Computed values

Li4CoAuIn2 [R3m] by MACE-MPA-0 (machine-learned potential) (remark: without LO-TO splitting) → highest-frequency Γ mode without LO–TO splitting 370 cm^-1
AuInSeTe [P3m1] by PBEsol+D3(BJ) (remark: without LO-TO splitting) → highest-frequency Γ mode without LO–TO splitting 220 cm^-1
HfO2 (hafnium oxide) [P-3m1] by PBE+D3(BJ) (remark: without LO-TO splitting) → highest-frequency Γ mode without LO–TO splitting 556 cm^-1; vs experiment: HfO2 (P21/c): highest zone-centre phonon = 773 cm⁻¹ (Raman scattering)
WMoRu6 [P-6m2] by MACE-MPA-0 (machine-learned potential) (remark: without LO-TO splitting) → highest-frequency Γ mode without LO–TO splitting 193 cm^-1
ordered AlP0.5As0.25Sb0.25 [Pm] by r2SCAN (remark: without LO-TO splitting) → highest-frequency Γ mode without LO–TO splitting 421 cm^-1
Sc2Ti2O7 [C2/m], +0.75% uniaxial strain along [100] by PBEsol (remark: without LO-TO splitting) → highest-frequency Γ mode without LO–TO splitting 865 cm^-1
Pt2LiZn [P4/mmm] by PET-OMAD-S (machine-learned potential) (remark: without LO-TO splitting) → highest-frequency Γ mode without LO–TO splitting 461 cm^-1
Y2Si2O5Se2 [I4/mmm], at 4 GPa by PBEsol (remark: without LO-TO splitting) → highest-frequency Γ mode without LO–TO splitting 1195 cm^-1
ordered AlAs0.5Sb0.5 [R3m] by LDA (remark: without LO-TO splitting) → highest-frequency Γ mode without LO–TO splitting 363 cm^-1
HfN (hafnium nitride) [P63/mmc] by PET-MAD-S 1.6 (machine-learned potential) (remark: without LO-TO splitting) → highest-frequency Γ mode without LO–TO splitting 631 cm^-1
Li2NbAsO6 [R3] by PBEsol (remark: without LO-TO splitting) → highest-frequency Γ mode without LO–TO splitting 740 cm^-1
Hg7ZnSe3Te5 [R3m] by PET-OMAD-S (machine-learned potential) (remark: without LO-TO splitting) → highest-frequency Γ mode without LO–TO splitting 181 cm^-1